Calculated properties

When SnGeSi$_{14}$ (Amm2) is calculated with TPSS, the calculated electronic band gap is 0.44 eV.
We ran HSE06@PBE on the columbite-type tin dioxide(001) surface (thickness t = 10.6 Å) and found that its calculated electronic band gap is 1.86 eV. Experiment gives SnO2 (Pbcn) a band gap of 3.74 eV (film, optical transmission).
We ran GGA-PBEsol on the hexagonal diamond silicon(11$\bar{2}$0) surface (film thickness: 9.6 Å, termination: H) and found that its calculated electronic band gap is 1.22 eV. In experiments on bulk Si (4H, P63/mmc), the optical gap is 1.2 eV (single crystal).
We ran DFT-LDA on Cu$_{2}$BrI (P3m1) and found that its calculated electronic band gap is 0.51 eV.